{"compound": "AgCuAl3", "space_group": "I4mm", "method": "DFT (PBEsol)", "atomic volume [A^3/atom]": 15.0}
{"compound": "Sn2STe", "space_group": "Pmc21", "method": "r2SCAN meta-GGA", "atomic volume [A^3/atom]": 30.2}
{"compound": "LaSc3As4Te4", "space_group": "Pm", "method": "DFT (PBEsol)", "atomic volume [A^3/atom]": 23.1}
{"compound": "Sr5CaO6", "space_group": "C2/m", "method": "DFT (PBEsol)", "atomic volume [A^3/atom]": 16.3}
{"compound": "CoCu3", "space_group": "C2/m", "method": "DFT (PBEsol)", "atomic volume [A^3/atom]": 11.1}
{"compound": "BaSr4O5", "space_group": "C2/m", "method": "HSE06 hybrid DFT", "atomic volume [A^3/atom]": 17.9}
{"compound": "ordered Al0.5In0.5GaO3", "space_group": "P31", "method": "DFT (PBEsol)", "atomic volume [A^3/atom]": 14.3}
{"compound": "InSn3", "space_group": "I4/mmm", "method": "DFT (PBEsol)", "atomic volume [A^3/atom]": 26.3}
{"compound": "Pt2Cu4Al", "space_group": "Cm", "method": "MACE-MPA-0 (machine-learned potential)", "atomic volume [A^3/atom]": 13.6}
{"compound": "CrNi2Rh", "space_group": "P4/mmm", "method": "PET-OMat-S (machine-learned potential)", "atomic volume [A^3/atom]": 12.0}
{"compound": "Ag7Cu3", "space_group": "P4/mmm", "method": "PET-MAD-S 1.6 (machine-learned potential)", "atomic volume [A^3/atom]": 15.6}
{"compound": "Nb2Te", "space_group": "C2/m", "method": "SevenNet-l3i5 (machine-learned potential)", "atomic volume [A^3/atom]": 21.4}
{"compound": "FeNi2", "space_group": "I41/amd", "method": "DFT (PBEsol)", "atomic volume [A^3/atom]": 10.7}
{"compound": "ordered HgSe0.5Te0.5", "space_group": "P3m1", "method": "r2SCAN meta-GGA", "atomic volume [A^3/atom]": 32.7}
{"compound": "Mg4Zr4Pd3Pt5", "space_group": "Cm", "method": "BEEF-vdW", "atomic volume [A^3/atom]": 18.4}
{"compound": "Mg2In3", "space_group": "R-3m", "method": "r2SCAN+rVV10", "atomic volume [A^3/atom]": 23.5}
{"compound": "Ba2Y2Te3SeH2", "space_group": "Fmmm", "method": "SG4", "atomic volume [A^3/atom]": 28.8}
{"compound": "ZrRu2Si2", "space_group": "I4/mmm", "method": "MACE-MPA-0 (machine-learned potential)", "atomic volume [A^3/atom]": 15.8}
{"compound": "TaW2Mo4", "space_group": "I4mm", "method": "DFT (PBEsol)", "atomic volume [A^3/atom]": 15.7}
{"compound": "ordered In0.25Ga0.75P0.75Sb0.25", "space_group": "P3m1", "method": "r2SCAN meta-GGA", "atomic volume [A^3/atom]": 23.7}
{"compound": "ordered Al2Se2.5S0.5", "space_group": "Cm", "method": "r2SCAN meta-GGA", "atomic volume [A^3/atom]": 24.8}
{"compound": "A15 Nb3Bi", "method": "r2SCAN meta-GGA", "atomic volume [A^3/atom]": 19.2}
{"compound": "CaAg2Zn2", "space_group": "I4/mmm", "method": "PET-MAD-S 1.6 (machine-learned potential)", "atomic volume [A^3/atom]": 20.0}
{"compound": "Nb4AgSnC2", "space_group": "P-6m2", "method": "DFT (PBEsol)", "atomic volume [A^3/atom]": 15.2}
{"compound": "VPO5", "space_group": "P4/nmm", "method": "r2SCAN+D3(BJ)", "atomic volume [A^3/atom]": 11.4, "measured": "VPO5 (Pnma): volume = 11.87 Å³/atom (diffraction)"}
{"compound": "ordered Hf0.5Ti0.5Zr2Ga2", "space_group": "P4/m", "method": "r2SCAN meta-GGA", "atomic volume [A^3/atom]": 19.4}
{"compound": "RbK2MoSe4", "space_group": "I-42m", "method": "r2SCAN meta-GGA", "atomic volume [A^3/atom]": 33.0}
{"compound": "Li2PdBr6", "space_group": "P-31m", "method": "rVV10", "atomic volume [A^3/atom]": 25.5}
{"compound": "Y4Cu3Zn", "space_group": "P4/mmm", "method": "DFT (PBEsol)", "atomic volume [A^3/atom]": 20.5}
{"compound": "Y3RhNi", "space_group": "P21/m", "method": "r2SCAN meta-GGA", "atomic volume [A^3/atom]": 23.0}
{"compound": "BaAlSnH", "space_group": "P3m1", "method": "HSE06 hybrid DFT", "atomic volume [A^3/atom]": 24.4}
{"compound": "Hf3Pt2PdZnIn2", "space_group": "Amm2", "method": "SevenNet-l3i5 (machine-learned potential)", "atomic volume [A^3/atom]": 18.7}